Computed values

- MgSiF₆ (R-3, no. 148): r2SCAN net magnetic moment μ 0.00 μB/atom
- BaAgAs (P63/mmc): PBE atomic volume 28.3 Å3/atom; vs observed: volume = 27.32 Å³/atom (diffraction)
- α-AgGaO₂(01-12) (R-3m, no. 166): band alignment in G0W0 (on r²SCAN's bands) G₀W₀ ionisation potential (IP) 6.47 eV, electron affinity χ of the lowest-energy surface from G_0W_0 4.32 eV
- ThTl₃ (Pm-3m, no. 221): r2SCAN net magnetic moment μ 0.00 μB/atom
- ThIrSn(11-21) (P-62m, no. 189): RPBE nitrogen adsorption energy calculated with the RPBE functional -0.98 eV
- NaCl-type YbTe(100): r²SCAN+rVV10 surface energy σ 0.56 J/m2
- ScNbO₄ (C2/m, no. 12): r2SCAN surface energy weighted by Wulff facet area fractions 0.79 J/m2, relative area of the most exposed facet family in the Wulff construction 41 %, flatness of the equilibrium crystal habit 1.02, particle elongation (Gibbs–Wulff construction) 1.25, Wulff shape sphericity Ψ 0.83, energy of formation for a particle 5 nanometres in size -3.242 eV per atom
- niobium-doped MoSe₂ with a dopant concentration of 10^18.5 cm⁻³, grown at 1100 °C with anion share 0.9 and a hydrogen partial pressure of 10^−2.5 bar: VASP (PBEsol with hybrid band edges) log10 p (cm^-3) 17.67, log10 of the compensating charge density in cm⁻³ 15.25, supersaturation (μ − μ_sat) -1.07 eV
- Na₃AgS₂ (Ibam, no. 72): r2SCAN atomic volume 23.0 Å3/atom; vs observed: volume = 23.06 Å³/atom (diffraction)
- fluorite-type NiSi₂(331), nonmagnetic calculation: r²SCAN+rVV10 surface energy σ 1.46 J/m2
- Ca₂SiO₄ (Fddd, no. 70): r2SCAN atomic volume 13.1 Å3/atom; vs observed: Ca2SiO4 (P21/c): volume = 12.32 Å³/atom (diffraction)
- WSe2: monolayer WSe2 with 1 Au, 1 F and 2 W added, and 3 Se removed, structure c1a727: r2SCAN E_rel (start = 0) -0.63 eV
- Ba₂CoMnO₆ (C2/m, no. 12): r²SCAN+U maximum local moment m_max 2.55 μB, saturation magnetic polarisation J_s 0.00 T, min(E_non-FM) − E_FM -19 meV per magnetic atom
- SrCaZnF6 (Cmcm): r2SCAN atomic volume 13.4 Å3/atom
- Al₃BO₆ (P2₁, no. 4): HSE06 computed energy gap 7.69 eV
- YNi4Cu (P6/mmm), (0001) surface: RPBE RPBE molecular adsorption energy of N₂ -0.31 eV